GGA-PBEsol run on KNaHgF₆ (potassium sodium mercury fluoride) [P312] finished: volume per atom = 18.1 Å^3/atom
rVV10 run on W3TaGeSi7 [P4mm] finished: electronic DOS in a window of about ±0.4 eV centered on the Fermi energy = 0.206 states/eV per atom
LDA+U run on Eu2AgMg [Amm2] finished: electronic DOS in a window of about ±0.2 eV centered on the Fermi energy = 0.755 states/eV per atom, ⟨v_F⟩ = 3.700 10⁵ m/s, spin polarisation near the Fermi level = 11.18 %, largest atomic spin magnetic moment = 6.811 μB
MACE-MPA-0 (machine-learned potential) run on Si₄C₃Ge [P4̄3m], at 8 GPa finished: volume per atom = 12.3 Å^3/atom
GGA-PBEsol run on PtGe₂ (platinum germanide) [Pnnm], uniaxially strained by +3.6% along [001] finished: electronic DOS in a window of about ±0.2 eV centered on the Fermi energy = 0.410 states/eV per atom, energy relative to the unstrained structure = 5.952 meV atom⁻¹, σ (uniaxial, tension positive) = 2.390 GPa
MS-B86bl run on ordered Cd₀.₂₅Hg₀.₂₅Zn₀.₅Se [P4̄2m] finished: volume per atom = 26.2 Å^3/atom
GGA-PBEsol run on ZrTiRuN3 [P312] finished: minimum optical phonon frequency ω_min at the Γ point (imaginary modes negative) = 43.48 cm⁻¹
GGA-PBEsol run on Al₃BP₃As [Pmm2] finished: ΔE_f = -0.31 eV per atom
GGA-PBEsol run on Sr₂PbSe₃ (strontium lead selenide) [P3̄m1] (remark: without LO-TO splitting) finished: highest optical phonon frequency at Γ = 179 cm⁻¹
HSE06 run on In7AlAs8 [F-43m] finished: theoretical band gap = 0.69 eV
GGA-PBEsol run on Y₂ZrN₃ (yttrium zirconium nitride) [I4/mmm] (remark: without LO-TO splitting) finished: highest optical phonon frequency at Γ = 551 cm⁻¹
PET-MAD-S 1.6 (machine-learned potential) run on Mg₃AgAl₃Ge₂ (magnesium silver aluminum germanide) [P6̄2m] (remark: without LO-TO splitting) finished: highest optical phonon frequency at Γ = 316 cm⁻¹
MEAM (force field) run on A15 V₃Pt [Pm3̄n], uniaxially strained by +1.5% along [110] finished: volume per atom = 14.0 Å^3/atom; vs observed: unstrained V3Pt (Pm-3n): volume 13.95 Å³/atom (diffraction)
GGA-PBEsol run on Ta-W-Ti compound Ta₃W₂Ti [Cmm2] finished: bulk elastic modulus = 214 GPa
HISS+SOC run on Nb-Mo compound NbMo₂ [Cmcm], at 2 GPa finished: theoretical band gap = 0.00 eV
SOGGA11 run on Hf₂N₂Se [C2/m] finished: volume per atom = 14.9 Å^3/atom
r²SCAN run on ordered PbSe₀.₈Te₀.₂ [R3̄m], (0001) in-plane biaxial strain of +1% finished: volume per atom = 30.8 Å^3/atom
SG4 run on Ti-Rh-Cu compound TiRhCu₂ [P4/mmm] finished: minimum optical phonon frequency ω_min at the Γ point (imaginary modes negative) = 167.1 cm⁻¹
rVV10 run on Sr2CaInN3 [P4/mmm] finished: electronic DOS in a window of about ±0.2 eV centered on the Fermi energy = 0.251 states/eV per atom
GAM run on Sn-Cu compound SnCu [P6/mmm] finished: electronic DOS in a window of about ±0.2 eV centered on the Fermi energy = 0.422 states/eV per atom, energy difference ΔE with respect to the P63/mmc phase = -42.71 meV atom⁻¹
PET-OMat-S (machine-learned potential) run on InB2P2Sb [P3m1] finished: C44 = 52.99 GPa, ν_VRH = 0.240, Vickers hardness (empirical model) = 8.014 GPa, aggregate compressional wave velocity V_P = 5.676 km s⁻¹, speed of sound (shear waves, polycrystal) = 3.318 km s⁻¹, Debye temperature Θ_D from the average sound velocity = 415.1 K
TPSS run on zinc-blende CdS [F4̄3m] finished: volume per atom = 26.2 Å^3/atom; vs observed: volume 24.81 Å³/atom (diffraction)
LDA run on LaZrCo₂Ge₂ (lanthanum zirconium cobalt germanide) [P3̄m1] finished: electronic DOS in a window of about ±0.2 eV centered on the Fermi energy = 0.657 states/eV per atom
LDA run on GaBiTe₂ (gallium bismuth telluride) [C2/m] finished: volume per atom = 29.1 Å^3/atom
GGA-PBEsol run on Al₂BN₂P [Imm2] finished: electron effective mass m* = 0.32 m_e
HSE06 run on ordered Sn₀.₆Si₀.₄ [Imm2], uniaxially strained by +0.5% along [010] finished: energy relative to the unstrained structure = 0.217 meV atom⁻¹, σ (uniaxial, tension positive) = 0.490 GPa
r²SCAN run on NbCo2Zn [Fm-3m], +2.4% biaxial strain in the (001) plane finished: calculated density = 8.843 g/cm3, mean nearest-neighbour (NN) spacing = 2.565 Å, shortest Zn–neighbor distance in the first coordination shell = 2.565 Å, maximum distance from Zn to its first-shell neighbors = 2.565 Å, strain along the (001) plane normal = -2.944 %
GGA-PBEsol run on ordered Si₀.₇₅Ge₀.₂₅ [C2/m] finished: volume per atom = 20.6 Å^3/atom
r²SCAN run on LaTaO4 [P2/c] finished: minimum optical phonon frequency ω_min at the Γ point (imaginary modes negative) = 101.7 cm⁻¹, average κ_L at 300 K = 6.111 W m-1 K-1, lattice thermal conductivity (κ_xx + κ_yy + κ_zz)/3 at 300 K with one isotope per element = 6.113 W m-1 K-1
LDA run on AgHg₂InTe₄ (silver mercury indium telluride) [I4̄2m] finished: bulk elastic modulus = 48 GPa
r²SCAN run on ordered K₀.₅Rb₁.₅PdH₂ [Amm2], uniaxially strained by -0.8% along [010] finished: volume per atom = 22.8 Å^3/atom
SG4 run on Zn2Hg3STe4 [Cm] finished: volume per atom = 29.7 Å^3/atom